Calculated properties

PBEsol+DMFT gives Pt3Co4Ni3 (space group P3m1) a largest lasting moment of a d shell in the paramagnet of 1.353 μB, a largest instantaneous moment of a d shell of 1.816 μB and a mass enhancement of the quasiparticles of 2.713.
PET-OMAD-S+D3(BJ) (machine-learned potential) gives In4Ga2As3Sb3 (space group P3m1) a bulk modulus of 51 GPa.
HSE predicts that Ag2Pt3Fe4 (space group C2/m) has a magnetic moment of 1.59 μB per atom.
r²SCAN gives β-molybdenum monoboride (+0.8% uniaxial strain along [010]) a volume of 10.3 Å³ per atom. When unstrained MoB (I41/amd) is measured, the volume is 10.23 Å³/atom (diffraction).
r²SCAN predicts that Sn2Sb2Te3S2 (space group Cm) has a shortest distance from Sn to its first shell of neighbours of 2.714 Å and a longest distance from Sn to its first shell of neighbours of 3.298 Å.
GGA-PBEsol gives InGaCdO4 (space group R3m) (remark: doubtful) a mean electronic relative permittivity of 5.416 and a long-wavelength refractive index (mean over directions) of 2.327.
optPBE-vdW gives C4H8I4Sn (space group P-42_1c) a calculated band gap of 2.89 eV.
r²SCAN predicts that disodium chromate (space group R-3) (-1% biaxial strain in the (0001) plane) (remark: without LO-TO splitting) has a highest zone-center phonon of 976 cm⁻¹.
r2SCAN+D3(BJ) predicts that YGaN2 (space group P-3m1) has a volume of 14.2 Å³ per atom.
GGA-PBEsol gives manganese tetraboride (space group Immm) (+1.2% biaxial strain in the (100) plane) a density of states within about 0.2 eV of the Fermi level of 0.167 states/eV per atom, a spin polarisation near the Fermi level of -7.04 %, a largest spin moment on one atom of 0.524 μB, an energy relative to the unstrained cell of 4.903 meV/atom and a mean in-plane stress, positive in tension of 8.965 GPa.
HSE gives Ti3Ta5 (space group Im-3m) (on the lattice of Ta5W3) (remark: without LO-TO splitting) a highest zone-center phonon of 228 cm⁻¹.
r²SCAN gives AuPtTaMg (space group P4mm) a lattice constant a of 2.920 Å, a lattice constant c of 7.771 Å, a density of 14.97 g/cm³ and a mean distance to the nearest neighbour of 2.802 Å.
GGA-PBEsol predicts that VTiN2 (space group R-3m) (+2.4% uniaxial strain along [11-20]) has a density of states within about 0.2 eV of the Fermi level of 0.544 states/eV per atom, a mean Fermi velocity of 4.601 10⁵ m/s, an energy relative to the unstrained cell of 7.052 meV/atom and a uniaxial stress, positive in tension of 10.31 GPa.
LDA predicts that C14H16Ag2N6O8 (space group P-1) (at 2 GPa) has a calculated band gap of 2.39 eV.
r²SCAN predicts that Si3Ge2Sn (space group I-4m2) has a volume of 23.1 Å³ per atom.
r²SCAN gives Sc3AsSeS (space group Imm2) a volume of 19.5 Å³ per atom.
GGA-PBEsol gives bismite (bismuth(III) oxide) (-2% uniaxial strain along [100]) a hole mass (harmonic mean over directions) of 1.276 m_e, an energy relative to the unstrained cell of 1.357 meV/atom and a uniaxial stress, positive in tension of -1.283 GPa.
SCAN+rVV10 predicts that rhenium triboride (space group R-3m) (+1.5% biaxial strain in the (0001) plane) has a volume of 9.1 Å³ per atom.
GGA-PBEsol predicts that CoRuMo (space group P6_3/mmc) (+2.25% uniaxial strain along [1-100]) has a volume of 12.9 Å³ per atom.
GGA-PBEsol predicts that KIrSe2 (space group R-3m) (on the lattice of KIrS2) has a hole mass (harmonic mean over directions) of 0.661 m_e, a shear modulus (Hill average) of 44.00 GPa, a Young's modulus (Hill average) of 116.8 GPa, an elastic constant C11 of 223.6 GPa and an elastic constant C12 of 93.55 GPa.
PET-OMAD-S (machine-learned potential) predicts that ordered PbZnS0.5Se1.5 (space group P3m1) (remark: without LO-TO splitting) has a highest zone-center phonon of 253 cm⁻¹.
LDA gives IrNa2Br5 (space group P4/mmm) a formation energy of -1.07 eV per atom.
revTPSS predicts that ordered Mg0.25Zn0.75Pt (space group I4/mmm) has a calculated band gap of 0.00 eV.
GGA-PBEsol gives Cu3AsS4 (space group P-43m) a volume of 17.9 Å³ per atom. Measurements on Cu3AsS4 (Pmn21) find a volume of 18.37 Å³/atom (diffraction).
MACE-MPA-0 (machine-learned potential) gives Ni6N (space group P-31m) a lowest optical phonon at the zone centre (negative if imaginary) of 128.1 cm⁻¹.
GGA-PBEsol predicts that Ca2LaBiO6 (space group R-3) has a volume of 15.3 Å³ per atom.
r2SCAN+D3(BJ) predicts that V2Se3 (space group C2/m) (-1.6% uniaxial strain along [010]) has a longest distance from Se to its first shell of neighbours of 2.549 Å and a mean transverse strain of 0.287 %.
r2SCAN-L gives IrMn5 (space group Amm2) a calculated band gap of 0.00 eV.
r²SCAN gives KTlZn2Bi2 (space group P-3m1) a density of states within about 0.2 eV of the Fermi level of 0.070 states/eV per atom.
rSCAN predicts that SiP2 (space group Pa-3) (on the lattice of GeP2) has a density of states within about 0.4 eV of the Fermi level of 0.132 states/eV per atom.
HSE predicts that SnPt2SSe5 (space group P3m1) (remark: doubtful: it includes the strain energy of another functional's geometry) has a formation energy of -0.42 eV per atom.
EAM (force field) gives Al2MoTi3 (space group Cmmm) a bulk modulus of 101 GPa.